formula & space group & system & lab value & method & result \\
\hline
C7H7NO2S4 & P2_1/c, #14 & at a pressure of 3 GPa & C7H7NO2S4 (P21/c): a = 6.239, b = 3.993, c = 40.372 Å (100 K, synchrotron powder X-ray diffraction, on the paper's own axes) & HSE06+D3 & unit-cell parameter a 5.986 Å; unit-cell edge length b 3.753 Å; cell parameter along the c axis 39.48 Å; mass density 1.988 g cm⁻³; average nearest-neighbor distance ⟨dNN⟩ 1.253 Å; shortest S nearest-neighbour distance 1.705 Å \\
Y3GaSe2 & Immm, #71 & - & - & r²SCAN & unit-cell parameter a 4.014 Å; unit-cell edge length b 5.820 Å; cell parameter along the c axis 12.66 Å; mass density 5.552 g cm⁻³; average nearest-neighbor distance ⟨dNN⟩ 2.897 Å; shortest Se nearest-neighbour distance 2.911 Å \\
Cs4Ag2PAs & Amm2, #38 & (100)-plane biaxial strain: -1.6% & - & HSE06 & unit-cell parameter a 6.608 Å; unit-cell edge length b 10.93 Å; cell parameter along the c axis 8.007 Å; mass density 4.900 g cm⁻³; average nearest-neighbor distance ⟨dNN⟩ 3.070 Å; shortest Cs nearest-neighbour distance 3.667 Å \\
Rh8CuNi & P4/mmm & at 4 GPa & - & r²SCAN & unit-cell parameter a 2.676 Å; cell parameter along the c axis 18.27 Å; mass density 12.00 g cm⁻³; average nearest-neighbor distance ⟨dNN⟩ 2.610 Å; shortest Rh nearest-neighbour distance 2.543 Å; maximum distance from Rh to its first-shell neighbors 2.681 Å \\
ScAlGe & Cmcm & - & a = 3.934, b = 9.928, c = 5.519 Å (cell quoted from ICSD entry 608009, on the paper's own axes) & r²SCAN & unit-cell parameter a 3.919 Å; unit-cell edge length b 9.927 Å; cell parameter along the c axis 5.512 Å; mass density 4.478 g cm⁻³; average nearest-neighbor distance ⟨dNN⟩ 2.694 Å \\
PdNi4Cu4In3 & P3m1, #156 & at a pressure of 3 GPa & - & r²SCAN & unit-cell parameter a 4.199 Å; cell parameter along the c axis 10.45 Å; mass density 9.779 g cm⁻³; average nearest-neighbor distance ⟨dNN⟩ 2.519 Å; shortest In nearest-neighbour distance 2.469 Å; maximum distance from In to its first-shell neighbors 3.085 Å \\
Sc4In2GaN7 & I4mm, #107 & - & - & r²SCAN & unit-cell parameter a 3.208 Å; cell parameter along the c axis 31.56 Å; mass density 5.903 g cm⁻³; average nearest-neighbor distance ⟨dNN⟩ 2.191 Å; shortest Ga nearest-neighbour distance 2.099 Å; maximum distance from Ga to its first-shell neighbors 2.268 Å \\
Y3Ge7 & Cmmm, #65 & (001)-plane biaxial strain: +2.4% & - & r²SCAN & unit-cell parameter a 4.101 Å; unit-cell edge length b 25.61 Å; cell parameter along the c axis 4.038 Å; mass density 6.071 g cm⁻³; average nearest-neighbor distance ⟨dNN⟩ 2.851 Å; shortest Ge nearest-neighbour distance 2.586 Å \\
Ni2Ag2In5Bi & P3m1 & - & - & r²SCAN & unit-cell parameter a 4.536 Å; cell parameter along the c axis 11.87 Å; mass density 8.759 g cm⁻³; average nearest-neighbor distance ⟨dNN⟩ 2.764 Å; shortest In nearest-neighbour distance 2.631 Å; maximum distance from In to its first-shell neighbors 3.483 Å \\
YCu2AlGa & I4mm, #107 & at a pressure of 10 GPa & - & PBEsol & unit-cell parameter a 4.013 Å; cell parameter along the c axis 9.599 Å; mass density 6.716 g cm⁻³; average nearest-neighbor distance ⟨dNN⟩ 2.485 Å; shortest Y nearest-neighbour distance 3.069 Å; maximum distance from Y to its first-shell neighbors 3.141 Å \\
M-gadolinium orthoniobate & - & - & b = 11.09 Å (diffraction, on the paper's own axes) & PBEsol & unit-cell parameter a 7.053 Å; unit-cell edge length b 11.03 Å; cell parameter along the c axis 5.083 Å; mass density 6.995 g cm⁻³; average nearest-neighbor distance ⟨dNN⟩ 1.957 Å; conventional unit-cell parameter β 131.0 ° \\
SrTa4O11 & P6_322, #182 & - & a = 6.254, c = 12.332 Å (295 K, diffraction) & r²SCAN & unit-cell parameter a 6.274 Å; cell parameter along the c axis 12.38 Å; mass density 7.772 g cm⁻³; average nearest-neighbor distance ⟨dNN⟩ 2.015 Å; shortest Sr nearest-neighbour distance 2.530 Å; maximum distance from Sr to its first-shell neighbors 2.671 Å \\
YbPd2Pt & P4/mmm, #123 & (001)-plane biaxial strain: +1.6% & - & r²SCAN & unit-cell parameter a 4.169 Å; mass density 14.09 g cm⁻³; maximum distance from Yb to its first-shell neighbors 2.948 Å; lattice strain perpendicular to the (001) planes -1.920 % \\
V2TiSi2C5 & P3m1 & +1% biaxial strain in the (0001) plane & - & r²SCAN & unit-cell parameter a 3.182 Å; cell parameter along the c axis 13.09 Å; mass density 3.849 g cm⁻³; average nearest-neighbor distance ⟨dNN⟩ 1.921 Å; shortest C nearest-neighbour distance 1.858 Å; maximum distance from C to its first-shell neighbors 2.098 Å \\
C4H12Si & Pnma, #62 & at a pressure of 6 GPa & C4H12Si (Pnma): a = 13.131, b = 8.198, c = 6.329 Å (single crystal, 100 K, single-crystal X-ray diffraction, on the paper's own axes) & HSE06+D3 & unit-cell parameter a 11.70 Å; unit-cell edge length b 7.028 Å; cell parameter along the c axis 5.654 Å; mass density 1.261 g cm⁻³; average nearest-neighbor distance ⟨dNN⟩ 1.130 Å; shortest C nearest-neighbour distance 1.083 Å \\
Sc6SnGeS4 & C2/m, #12 & [010] axis strained uniaxially by +1% & - & r²SCAN & unit-cell parameter a 20.06 Å; unit-cell edge length b 3.767 Å; cell parameter along the c axis 6.560 Å; mass density 4.175 g cm⁻³; average nearest-neighbor distance ⟨dNN⟩ 2.646 Å; shortest Ge nearest-neighbour distance 2.711 Å \\